Computed values

orthorhombic Ga4SnSb2Te [Fmm2], (001) biaxial strain, ε = +0.8%
functional: r2SCAN+D3(BJ)
atomic volume: 29.2 Å3/atom

monoclinic Zr2Nb2Ge3 [C2/m]
functional: SG4
density of states within about 0.2 eV of the Fermi energy: 0.435 states/eV per atom

monoclinic Cd3S2Te [Cc]
functional: B1WC
remark: doubtful: it includes the strain energy of another functional's geometry
total energy with respect to the Imm2-ordered phase: -2.023 meV per atom

orthorhombic NbNi2Al8 [Immm], (100) biaxial strain, ε = +4.5%
functional: DFT (r2SCAN)
unit-cell parameter a: 3.707 Å
cell length b: 7.493 Å
c: 12.30 Å
D_calc: 4.142 g/cm³
average nearest-neighbor distance ⟨d_NN⟩: 2.590 Å
distance from nickel to the closest atom in its first coordination shell: 2.529 Å

tetragonal YbLa2O4I [P4/mmm]
functional: hybrid DFT (HSE06)
atomic volume: 19.5 Å3/atom

tetragonal dicobalt boride (Co2B) [I4/mcm], ε = +1% along [110], all other strain components zero
functional: DFT (r2SCAN)
density of states within about 0.2 eV of the Fermi energy: 0.580 states/eV per atom
spin polarization around the Fermi energy: -65.81 %
largest on-site spin moment: 1.477 μ_B
experiment: unstrained Co2B (tetragonal I4/mcm): ordered moment 0.76 μB (for Co, magnetization)

Sr3Ga [P4/mmm]
functional: DFT (PBEsol)
remark: without LO-TO splitting
top zone-centre optical mode: 118 1/cm

monoclinic C5H5I3Zr [P21/m], 1.5 GPa
functional: rVV10
theoretical direct band gap: 2.087 eV

monoclinic Mo3Se3S2Te [Cm]
functional: HSE06+D3(BJ)
theoretical direct band gap: 1.407 eV

trigonal Pd9AuSn2 [P-3m1]
functional: DFT (LDA)
remark: doubtful: it includes the strain energy of another functional's geometry
enthalpy of formation: -0.33 eV per atom

monoclinic HfZr2Pd4As4 [Pm]
functional: mBEEF
remark: doubtful: it includes the strain energy of another functional's geometry
enthalpy of formation: -0.97 eV per atom

triclinic C20H12N4NiS8 [P-1]
functional: DFT (LDA)
density of states within about 0.4 eV of the Fermi energy: 0.109 states/eV per atom
spin polarization around the Fermi energy: -1.58 %
largest on-site spin moment: 0.168 μ_B